{"compound": "clausthalite (PbSe)", "system": "carriers: electrons", "method": "HSE06 with spin-orbit coupling where it matters, over all directions", "electron band mass [m₀]": 0.07, "lab value": "electron mass 0.3 m_e (density-of-states)"}
{"compound": "PdNaF3", "space_group": "No. 62", "method": "hybrid DFT (HSE06)", "calculated E_g [eV]": 3.8}
{"compound": "ZnTeO4", "space_group": "P2/c", "method": "r2SCAN+rVV10, harmonic", "square root of the one-axis MSD of tellurium atoms at 298 K from vdW-corrected r²SCAN [angstrom]": 0.0559}
{"compound": "WRu4Ga3", "space_group": "Im-3m", "method": "rev-vdW-DF2", "mean atomic volume [Å³ per atom]": 14}
{"compound": "InGeTe3", "space_group": "No. 148", "method": "DFT-PBEsol", "formation energy [eV atom⁻¹]": -0.2}
{"compound": "Fe7Ga", "space_group": "I4/mmm", "method": "r2SCAN+rVV10", "largest atom-resolved magnetic moment [μ_B]": 2.69, "saturation magnetization [T]": 2.19, "modulus of the electron spin polarization P(E_F) [%]": 34, "energy by which FM order is favored over the best competing order [meV per magnetic atom]": 82}
{"compound": "Al2ZnTi", "space_group": "No. 123", "method": "DFT (r2SCAN)", "shear modulus μ [GPa]": 90, "Young's modulus of elasticity [GPa]": 214}
{"compound": "Ta2NaRbO6", "space_group": "No. 123", "method": "a thermal average over PBEsol's bands (fitted to HSE06's, with spin-orbit coupling)", "m*_h,cond (HSE06 bands) [m₀]": 2.046}
{"compound": "NbInBa2O6", "space_group": "No. 225", "method": "DFT (r2SCAN)", "maximum acousto-optic figure of merit M_2 for longitudinal waves [10⁻¹⁵ s³/kg]": 0.44, "Brillouin figure (n⁷p²/ρv)_max [10⁻⁹ m² s/kg]": 4.1, "dn_avg/dP [10⁻³ per GPa]": -0.94, "max. stress optical coefficient (SOC) [per TPa]": 2.61}
{"compound": "CdPd2Ba", "space_group": "No. 59", "method": "r2SCAN+rVV10", "mean atomic volume [Å³ per atom]": 25}
{"compound": "GaLa3O6", "space_group": "No. 36", "method": "r2SCAN, Reuss's bound at 300 K", "bulk modulus (Reuss bound) at 300 K calculated with r²SCAN [GPa]": 117.5}
{"compound": "BiYO3", "space_group": "No. 161", "system": "(11-23) surface plane", "method": "DFT (r2SCAN)", "remark": "perhaps lowered by a distortion", "surface energy per unit area [J/m²]": 0.9}
{"compound": "Ni8ScP2", "space_group": "No. 12", "system": "(001) surface plane, nonmagnetic calculation", "method": "DFT (r2SCAN)", "surface energy per unit area [J/m²]": 2.0}
{"compound": "CrNa2RbO4", "space_group": "No. 11", "method": "r2SCAN+U", "density [g/cm^3]": 3.27, "E_compound − E_competing phases [meV/atom]": 30}
{"compound": "CaPdIn", "space_group": "Pnma", "method": "r2SCAN+rVV10", "shear modulus μ [GPa]": 26, "Young's modulus of elasticity [GPa]": 69}
{"compound": "GaCaP", "space_group": "No. 62", "method": "r2SCAN+rVV10", "shear modulus μ [GPa]": 39, "Young's modulus of elasticity [GPa]": 96}
{"compound": "BiPd5Se2", "space_group": "No. 139", "method": "vdW-DF3-opt2", "mean atomic volume [Å³ per atom]": 19}
{"compound": "InBiS2", "space_group": "No. 166", "method": "DFT (r2SCAN)", "density [g/cm^3]": 6.13, "E_compound − E_competing phases [meV/atom]": 169, "energy of cohesion [eV atom⁻¹]": 3.05, "density of states at the Fermi level [per eV per atom]": 0.00}
{"compound": "Cu3GdBa2O6", "space_group": "No. 123", "method": "r2SCAN+U", "density [g/cm^3]": 6.70, "E_compound − E_competing phases [meV/atom]": -15}
{"compound": "La2SrSe4", "space_group": "No. 122", "method": "hybrid DFT (HSE06)", "calculated minimum direct band gap [eV]": 2.65}
{"compound": "Tl2Se", "space_group": "No. 164", "method": "HSEsol", "mean atomic volume [Å³ per atom]": 31}
{"compound": "AlVTe2O8", "space_group": "P21/c", "method": "r2SCAN+U+rVV10", "mean atomic volume [Å³ per atom]": 13, "lab value": "volume 13.05 Å³/atom (298 K, diffraction)"}
{"compound": "Zr3SiN", "space_group": "No. 63", "method": "DFT (r2SCAN)", "shear modulus μ [GPa]": 103, "Young's modulus of elasticity [GPa]": 258}
{"compound": "AlFe3Y2", "space_group": "No. 166", "method": "DFT (r2SCAN)", "width of the spectral range with hyperbolic behavior [eV]": 0.00, "chroma C*": 2, "color coordinate L*": 79, "red–green coordinate a*": -1, "b* color value (+ yellow, − blue)": 1, "minimum plasma energy over polarizations [eV]": 1.87}
{"compound": "Zr4Al2S", "space_group": "I-42d", "method": "DFT (r2SCAN)", "mean atomic volume [Å³ per atom]": 20}
{"compound": "Ni2Se3", "space_group": "P-31c", "method": "DFT (r2SCAN)", "mean atomic volume [Å³ per atom]": 18}
{"compound": "CuZn2GaTe4", "space_group": "I-42m", "method": "a symmetry test for polarity (on r2SCAN+rVV10's structure)", "intrinsic coercive electric field E_c [MV/cm]": 0}
{"compound": "Ba2Ca(BO3)2", "space_group": "R-3m", "method": "DFT (r2SCAN)", "mean atomic volume [Å³ per atom]": 14, "lab value": "Ba2Ca(BO3)2 (C2/m): volume 13.76 Å³/atom (diffraction)"}
{"compound": "ordered Hf0.75Zr0.25N", "space_group": "No. 221", "method": "Meep, on r2SCAN", "365 nm extinction ratio as a wire-grid polarizer [dB]": -1.6, "wire grid polarizer transmission (365 nm) [%]": 24}
{"compound": "In5Pd2Sc4", "space_group": "No. 10", "system": "(100) surface plane", "method": "DFT (r2SCAN)", "surface energy per unit area [J/m²]": 1.1}
{"compound": "B1 BaTe", "system": "temperature: 300", "method": "Boltzmann equation in r2SCAN", "r²SCAN-calculated mean κ_ph at 300 K [W/m-K]": 8.32, "minimum over directions of the lattice thermal conductivity κ_l at 300 K from r2SCAN Boltzmann transport [W/m-K]": 8.32, "highest-to-lowest directional ratio of lattice thermal conductivity κ_l at 300 K obtained by solving the BTE with r2SCAN force constants": 1.00, "mean phonon Γ/ω at 300 K (r2SCAN BTE) [%]": 1.00, "fractional contribution of intermode tunnelling to κ_ph at T = 300 K from the phonon Boltzmann equation in r2SCAN [%]": 1.00}
{"compound": "pyrite-type RhO2", "method": "DFT (r2SCAN)", "mean atomic volume [Å³ per atom]": 9}